- AlGaN2 [P3m1, no. 156]: HSEsol calculated maximum gap around the Fermi energy 4.088 eV, calculated HOMO-LUMO gap 4.088 eV
- baddeleyite-type TaNO, Cl atom occupying an O lattice site, 1 in every 8 substituted: DFT-PBEsol calculated maximum gap around the Fermi energy 1.604 eV, calculated HOMO-LUMO gap 0.000 eV; vs observed: undoped TaNO (P21/c): band gap 2.29 eV
- Ta2YLaO8 [P2, no. 3], neutral Ta interstitial, 24-atom simulation cell: DFT-PBE calculated maximum gap around the Fermi energy 2.327 eV, calculated HOMO-LUMO gap 0.163 eV
- NbKO3 [Pm, no. 6]: DFT-PBEsol calculated maximum gap around the Fermi energy 1.544 eV, calculated HOMO-LUMO gap 1.544 eV
- Ga3AlPAs2Sb [P1, no. 1]: DFT-HSE06 calculated maximum gap around the Fermi energy 1.257 eV, calculated HOMO-LUMO gap 1.257 eV
- MgCdO2 [P3m1, no. 156], Ga atom occupying a Mg lattice site, 1 in every 9 substituted: DFT-PBE calculated maximum gap around the Fermi energy 0.595 eV, calculated HOMO-LUMO gap 0.000 eV
- ZnK4As2 [R-3m, no. 166], Au atom occupying a Zn lattice site, 1 in every 4 substituted: DFT-r2SCAN calculated maximum gap around the Fermi energy 0.873 eV, calculated HOMO-LUMO gap 0.000 eV
- ZrHf3O8 [I-42m, no. 121], neutral Li interstitial defect, 24-atom simulation cell: DFT-PBEsol (remark: doubtful) calculated maximum gap around the Fermi energy 3.497 eV, calculated HOMO-LUMO gap 0.172 eV
- B4 MgO, neutral Li interstitial defect, 48-atom simulation cell: DFT (LDA) calculated maximum gap around the Fermi energy 3.419 eV, calculated HOMO-LUMO gap 0.000 eV; vs observed: undoped MgO (magnesia, Fm-3m): band gap 7.8 eV
- Sb2S3 [C2/m, no. 12], Pb atom occupying a Sb lattice site (3-fold site), 1 in every 12 substituted: r2SCAN+rVV10 calculated maximum gap around the Fermi energy 1.093 eV, calculated HOMO-LUMO gap 0.000 eV; vs observed: undoped Sb2S3 (Pnma): band gap 1.78 eV (direct)
- Al3PAs2 [P3m1, no. 156]: DFT-PBE calculated maximum gap around the Fermi energy 1.425 eV, calculated HOMO-LUMO gap 1.425 eV
- RbCl [R-3m, no. 166], Ba atom occupying a Rb lattice site, 25% Ba-doped, under +1% (111) epitaxial strain: PBE0 (remark: doubtful: the moment doesn't fit the electron count, so bands are partly filled on this k-mesh) calculated maximum gap around the Fermi energy 5.577 eV, calculated HOMO-LUMO gap 0.000 eV, total spin magnetic moment of the cell 0.852 μ_B, maximum local spin moment 0.270 μ_B; vs observed: undoped RbCl (Fm-3m): band gap 8.3 eV
- cubic Hf3N4, neutral N monovacancy, 28-atom simulation cell: r2SCAN+rVV10 calculated maximum gap around the Fermi energy 0.964 eV, calculated HOMO-LUMO gap 0.000 eV; vs observed: undoped Hf3N4 (I-43d): band gap 1.8 eV (at an unstated temperature, by x-ray absorption and emission)
- wurtzite BN, Zn atom occupying a B lattice site, 1 in every 18 substituted: DFT-HSE06 calculated maximum gap around the Fermi energy 5.694 eV, calculated HOMO-LUMO gap 0.000 eV, maximum local spin moment 0.156 μ_B; vs observed: undoped BN (hexagonal, P63/mmc): band gap 6.4 eV (approximate)
- TlAlF4 [I4/mcm], Si substituting for Al, 1 in 4: mBJ calculated maximum gap around the Fermi energy 3.545 eV, calculated HOMO-LUMO gap 0.000 eV
- WTe2, nanosheet: DFT-PBEsol calculated maximum gap around the Fermi energy 1.225 eV, calculated HOMO-LUMO gap 1.225 eV
- VInC2 [Cm, no. 8], Hf atom occupying an In lattice site, +1.5% biaxial strain in the (11-20) plane (indexed on the ordered cell), 25% Hf doping: DFT-PBEsol calculated maximum gap around the Fermi energy 0.714 eV, calculated HOMO-LUMO gap 0.000 eV
- Al4BAs4Sb [P1, no. 1]: rev-vdW-DF2 calculated maximum gap around the Fermi energy 0.262 eV, calculated HOMO-LUMO gap 0.262 eV
- HgCdBr4 [P-4m2, no. 115], Li atom occupying a Cd lattice site, 1-in-4 doping, with +2% equibiaxial strain parallel to (001): PBE+D3(BJ) (remark: doubtful: the moment doesn't fit the electron count, so bands are partly filled on this k-mesh) calculated maximum gap around the Fermi energy 1.611 eV, calculated HOMO-LUMO gap 0.000 eV
- cubic perovskite PbSnO3 [Pm-3m], neutral Sn vacancy, 40-atom cell: LAK calculated maximum gap around the Fermi energy 3.197 eV, calculated HOMO-LUMO gap 0.000 eV; vs observed: undoped PbSnO3 (Fd-3m): band gap 2.8 eV (powder, UV-vis diffuse reflectance)
- sinoite (Si2N2O), neutral Si interstitial, 30-atom simulation cell: HSE06@PBE calculated maximum gap around the Fermi energy 3.299 eV, calculated HOMO-LUMO gap 3.299 eV
- SrBa3S4 [Pm-3m, no. 221]: WC calculated maximum gap around the Fermi energy 2.301 eV, calculated HOMO-LUMO gap 2.301 eV
- tetragonal CsHF2: PBE0@PBE calculated maximum gap around the Fermi energy 9.521 eV, calculated HOMO-LUMO gap 9.521 eV
- Hg2Mg2SeS3 [Fmm2, no. 42], Br atom occupying a S lattice site (site 1 of 2), 1 in every 12 substituted: rSCAN calculated maximum gap around the Fermi energy 1.258 eV, calculated HOMO-LUMO gap 0.000 eV
- Zn6S2Se3Te [Pm, no. 6], P atom occupying a Se lattice site (site 3 of 3), 1 in every 6 substituted: DFT-PBEsol calculated maximum gap around the Fermi energy 0.975 eV, calculated HOMO-LUMO gap 0.000 eV
- SnSi2N4 [P2_1/m, no. 11], B atom occupying a Si lattice site (site 2 of 2), 1 in every 8 substituted: DFT-r2SCAN calculated maximum gap around the Fermi energy 2.334 eV, calculated HOMO-LUMO gap 0.000 eV
- Zn2CdMg3O6 [P3m1, no. 156], neutral Zn on the Mg site (site 2 of 3), 36-atom simulation cell: HSE06+D3(BJ) calculated maximum gap around the Fermi energy 2.406 eV, calculated HOMO-LUMO gap 2.406 eV
- AuAgO [Cmme, no. 67], neutral Au on the Ag site, 24-atom simulation cell: HSE06@PBE calculated maximum gap around the Fermi energy 1.579 eV, calculated HOMO-LUMO gap 1.579 eV
- InPS4 [C2], As substituting for S (site 1 of 2), under +0.75% of biaxial strain in the (100) plane, 12.5% As: HSE06@PBE (remark: doubtful) calculated maximum gap around the Fermi energy 1.377 eV; vs observed: undoped InPS4 (I-4): band gap 3.44 eV
- YNaC2O6 [C2, no. 5], B atom occupying a C lattice site, 1 in every 6 substituted: DFT (LDA) calculated maximum gap around the Fermi energy 4.317 eV, calculated HOMO-LUMO gap 0.207 eV
- HfZrTi2O8 [I-4], neutral Ti vacancy (site 1 of 2), 24-atom cell: DFT-r2SCAN calculated maximum gap around the Fermi energy 2.269 eV, calculated HOMO-LUMO gap 0.711 eV
- HgS [P63mc]: r2SCAN0+D4 calculated maximum gap around the Fermi energy 1.149 eV, calculated HOMO-LUMO gap 1.149 eV; vs observed: HgS (hexagonal, P3121): band gap 2.0 eV (300 K)